Calculations on CuAl [R-3m, No. 166] with AM05 yield a density of states within about 0.2 eV of the Fermi energy of 0.342 states/eV per atom and a Fermi velocity averaged over the Fermi surface of 8.788 10⁵ m/s. With LDA, we obtain for TaRuCN [P4/mmm, No. 123] (on the lattice of TaNbCN) a density of states within about 0.2 eV of the Fermi energy of 0.705 states/eV per atom and a Fermi velocity averaged over the Fermi surface of 3.707 10⁵ m/s. Calculations on YAl<sub>2</sub>Ge<sub>2</sub> [P-3m1, No. 164] with revPBE yield a density of states within about 0.2 eV of the Fermi energy of 0.314 states/eV per atom. Calculations on Mn<sub>3</sub>SnC [Pm-3m, No. 221] with PBE yield a density of states within about 0.2 eV of the Fermi energy of 0.806 states/eV per atom, a spin polarisation near the Fermi level of -35.85 % and a maximum spin magnetic moment on a single atom of 1.120 Bohr magnetons. Measurements on it find an ordered moment of 2.4 μB (cubic antiperovskite, powder, for Mn, neutron diffraction). Calculations on HfNb<sub>3</sub>N<sub>4</sub> [R-3m, No. 166] (at 8 GPa) with PBEsol yield a density of states within about 0.2 eV of the Fermi energy of 0.382 states/eV per atom. Calculations on HfMoN<sub>2</sub> [P-3m1, No. 164] with r²SCAN (remark: doubtful: the k-mesh, or the interpolation on it, may be too coarse) yield a density of states within about 0.2 eV of the Fermi energy of 0.272 states/eV per atom and a Fermi velocity averaged over the Fermi surface of 3.658 10⁵ m/s. With PBEsol, we obtain for NbSi<sub>4</sub>C<sub>5</sub> [I-4m2, No. 119] a density of states within about 0.2 eV of the Fermi energy of 0.289 states/eV per atom. With PBE, we obtain for TiW<sub>3</sub>C<sub>2</sub>N<sub>2</sub> [P3m1, No. 156] a density of states within about 0.2 eV of the Fermi energy of 0.369 states/eV per atom.